Computed values

crystal	space group	functional	shear modulus [GPa]	Young's modulus [GPa]	Poisson ratio	density [g/cm³]	hydrostatic bulk modulus [GPa]	universal anisotropy index	experimental value
AlCr₅S₈	F4̄3m	r²SCAN	42.1	110	0.31	3.55	95.3	0.12	-
Y₃Cu₄Si₄	Immm	r²SCAN	81.9	198	0.21	5.71	114	0.09	-
HBO₂ (metaboric acid)	P2₁/c	r2SCAN+rVV10	25.8	61.1	0.19	2.17	23.3	6.3	density 2.04 g/cm³ (II, monoclinic)
EuHg₃	P6₃/mmc	r²SCAN	13.0	35.4	0.36	12.1	41.7	0.16	-
Ba₂H₃I	P3̄m1	r²SCAN	16.9	42.5	0.26	4.71	29.2	1.4	-
γ-cobalt orthosilicate	-	r2SCAN+U	90.0	236	0.31	5.15	212	0.01	density 5.174 g/cm³ (spinel, from X-ray cell), bulk modulus 203 GPa (γ, spinel, isothermal, K' fitted simultaneously, hydrostatic compression X-ray diffraction); Co2SiO4 (Pnma): shear modulus 62 GPa (ultrasonic resonance); Co2SiO4 (olivine, Pnma): Poisson's ratio 0.316 (single crystal, 298 K, Hill average of single-crystal constants, resonance)
Y₃Ni₆Si₂	Im3̄m	r²SCAN	73.2	185	0.26	6.74	129	0.21	-
magnesioferrite (magnesium ferrite)	-	r2SCAN+U	74.0	194	0.31	4.38	174	0.66	density 4.5 g/cm³ (cubic), bulk modulus 170.5 GPa (spinel, 300 K, powder XRD equation of state); MgFe2O4 (alloy, Fd-3m): shear modulus 80.1 GPa (ultrasonics at 300 MPa)
Zr₃TiO	Pm3̄m	r²SCAN	75.0	190	0.27	6.25	138	0.06	-
orthorhombic lithium magnesium nitride	-	r²SCAN	86.5	203	0.17	2.43	104	0.45	LiMgN (antifluorite type): density 2.41 g/cm³
Ba₁₃In₂	P1̄	r²SCAN	5.3	13.4	0.26	3.85	9.3	0.87	-
Sr₂Mo₂O₅N	Pmmm	r2SCAN+U	95.3	244	0.28	6.00	184	0.22	-
K2CoF4	C2/m	r2SCAN+U	24.1	62.8	0.30	3.29	53.2	0.52	K2CoF4 (I4/mmm): density 3.22 g/cm³
La₅YAs₆	C2/m	r2SCAN+rVV10	46.1	114	0.24	5.96	73.2	0.73	-
Nb₆PtCu	Pm3̄	r²SCAN	82.9	218	0.32	9.98	197	0.73	-
Mn4SiAsP2	Pmm2	r²SCAN	68.5	162	0.19	5.38	85.2	0.46	-